{"compound": "Mo4ZrSTe9", "space_group": "Cm, No. 8", "method": "HSE06", "electronic DOS in a window of about ±0.4 eV centered on the Fermi energy [states/eV per atom]": 0.216}
{"compound": "KHgH3", "space_group": "Pm-3m, No. 221", "method": "SCAN", "electronic DOS in a window of about ±0.2 eV centered on the Fermi energy [states/eV per atom]": 0.112}
{"compound": "IrGe4", "space_group": "P3121, No. 152", "system": "-1% uniaxial strain along [11-20]", "method": "HSE06", "calculated band gap [eV]": 0.00}
{"compound": "NbPt2", "space_group": "Fd-3m, No. 227", "method": "HSE06", "remark": "without LO-TO splitting", "highest-frequency Γ mode without LO–TO splitting [cm-1]": 306}
{"compound": "RbPbBi", "space_group": "P63mc", "system": "+2% biaxial strain in the (11-20) plane", "method": "PET-OMAD-S (machine-learned potential)", "atomic volume [Å³ per atom]": 42.4}
{"compound": "LiCl", "space_group": "Pm-3m", "method": "PBEsol", "atomic volume [Å³ per atom]": 16.8, "experiment": "LiCl (Fm-3m): volume = 17.00 Å³/atom (diffraction)"}
{"compound": "CrMoO6", "space_group": "P4/mmm", "method": "MACE-MPA-0 (machine-learned potential)", "atomic volume [Å³ per atom]": 13.7}
{"compound": "Ru7Al", "space_group": "Fm-3m, No. 225", "system": "+2.25% shear strain between [110] and [001]", "method": "r2SCAN", "remark": "doubtful", "electronic DOS in a window of about ±0.2 eV centered on the Fermi energy [states/eV per atom]": 1.115, "E_strain [meV per atom]": 3.859}
{"compound": "SrHgGeSe4", "space_group": "Ama2, No. 40", "system": "at 1 GPa", "method": "r2SCAN", "calculated band gap [eV]": 1.47, "experiment": "SrHgGeSe4 (Ama2) at ambient pressure: band gap = 2.42 eV (powder)"}
{"compound": "UPtSn", "space_group": "P-62m, No. 189", "method": "LDA", "electronic DOS in a window of about ±0.2 eV centered on the Fermi energy [states/eV per atom]": 2.587, "electron spin polarization in an energy window around EF [%]": 71.89, "maximum local spin moment [Bohr magnetons]": 2.147}
{"compound": "Sc2Y2GaN5", "space_group": "R-3m, No. 166", "system": "on the lattice of Sc2In2GaN5", "method": "r2SCAN", "isotropic shear modulus μ (Hill approximation) [GPa]": 137.1, "E_Hill [GPa]": 348.1, "stiffness matrix element C11 [GPa]": 428.5, "stiffness matrix element C12 [GPa]": 172.6, "stiffness matrix element C13 [GPa]": 150.6}
{"compound": "Ta3Ni4", "space_group": "I4/mmm, No. 139", "system": "+1.6% biaxial strain in the (110) plane", "method": "PBEsol", "electronic DOS in a window of about ±0.2 eV centered on the Fermi energy [states/eV per atom]": 0.518, "E_strain [meV per atom]": 8.983, "half-trace of the in-plane stress tensor (compression negative) [GPa]": 6.437}
{"compound": "CrRh2", "space_group": "Pnma, No. 62", "method": "r2SCAN", "atomic volume [Å³ per atom]": 12.9}
{"compound": "Cs2TaI6", "space_group": "P-3m1, No. 164", "method": "LDA", "atomic volume [Å³ per atom]": 37.3}
{"compound": "Hf3Ti3Ge2Si", "space_group": "P-62m, No. 189", "method": "r2SCAN", "a-axis lattice constant [angstrom]": 7.004, "c [angstrom]": 3.694, "crystallographic density Dx [g/cm^3]": 9.018, "average nearest-neighbor distance [angstrom]": 2.660}
{"compound": "Rb2SiH6", "space_group": "Fm-3m, No. 225", "system": "-2% biaxial strain in the (111) plane", "method": "vdW-DF2", "conduction-band effective mass [m_0]": 0.44}
{"compound": "Y6FeBi2", "space_group": "P-62m, No. 189", "method": "AM05", "electronic DOS in a window of about ±0.2 eV centered on the Fermi energy [states/eV per atom]": 1.019, "electron spin polarization in an energy window around EF [%]": 17.96, "maximum local spin moment [Bohr magnetons]": 1.407}
{"compound": "V2CrSi6", "space_group": "C222, No. 21", "system": "+2% biaxial strain in the (100) plane", "method": "WC", "calculated band gap [eV]": 0.00}
{"compound": "SrVF6", "space_group": "R-3m, No. 166", "system": "spins alternating (0001) planes", "method": "optB88-vdW", "remark": "doubtful: it includes the strain energy of another functional's geometry", "relative energy vs. FM start [meV per V atom]": 4.20}
{"compound": "TaPt6Sn", "space_group": "P4/mmm", "system": "-1.5% biaxial strain in the (001) plane", "method": "PET-OMat-S (machine-learned potential)", "atomic volume [Å³ per atom]": 16.2}
{"compound": "Ca3SiO", "space_group": "Imma, No. 74", "system": "+1% uniaxial strain along [010]", "method": "HSE06", "atomic volume [Å³ per atom]": 21.0, "experiment": "unstrained Ca3SiO (Pnma): volume = 20.98 Å³/atom (diffraction)"}
{"compound": "osmium tetrachloride (OsCl4)", "space_group": "Cmmm, No. 65", "system": "-1% biaxial strain in the (001) plane", "method": "BEEF-vdW", "net spin moment [μB per atom]": 0.00}
{"compound": "Ta4Nb5", "space_group": "P-3m1, No. 164", "method": "PBEsol", "electronic DOS in a window of about ±0.2 eV centered on the Fermi energy [states/eV per atom]": 1.375}
{"compound": "U2CoPtSn", "space_group": "Pmc21, No. 26", "method": "PBEsol", "electronic DOS in a window of about ±0.2 eV centered on the Fermi energy [states/eV per atom]": 1.976, "electron spin polarization in an energy window around EF [%]": 65.45, "maximum local spin moment [Bohr magnetons]": 1.490}
{"compound": "TaCo3", "space_group": "R-3m", "method": "LDA", "calculated band gap [eV]": 0.00}
{"compound": "TaSiC2", "space_group": "R3m", "method": "r2SCAN+rVV10", "electronic DOS in a window of about ±0.2 eV centered on the Fermi energy [states/eV per atom]": 0.370, "avg. Fermi velocity vF [10⁵ m/s]": 4.360}
{"compound": "PdNi6Ag3Sn2", "space_group": "P-3m1, No. 164", "method": "r2SCAN", "crystallographic density Dx [g/cm^3]": 10.09, "average nearest-neighbor distance [angstrom]": 2.594, "a-axis lattice constant [angstrom]": 4.287, "c [angstrom]": 10.54, "mean first-shell distance at the Ag site [angstrom]": 2.763}
{"compound": "Ta3NbO6", "space_group": "P-1, No. 2", "method": "PBEsol", "direction-averaged hole mass mh (harmonic mean) [m_0]": 2.568}
{"compound": "1T-HfS2", "space_group": "P-3m1", "system": "+2% uniaxial strain along [0001], other dimensions held", "method": "HSE12", "calculated band gap [eV]": 2.25, "experiment": "unstrained HfS2 (CdI2-type layered hexagonal, P-3m1): band gap = 2.01 eV (single crystal, 300 K, optical absorption)"}
{"compound": "Co3Fe5", "space_group": "Pmm2, No. 25", "method": "PBEsol", "remark": "doubtful: it relaxed to a cell whose proportions differ from the given one's by over 8%", "enthalpy of formation [eV/atom]": 0.02}
{"compound": "cadmium nitride (Cd3N2)", "space_group": "R-3c, No. 167", "method": "LDA", "electronic DOS in a window of about ±0.2 eV centered on the Fermi energy [states/eV per atom]": 0.127}
{"compound": "gamma-CuTi-type TiAg", "system": "-0.8% uniaxial strain along [110]", "method": "LDA", "electronic DOS in a window of about ±0.2 eV centered on the Fermi energy [states/eV per atom]": 0.534}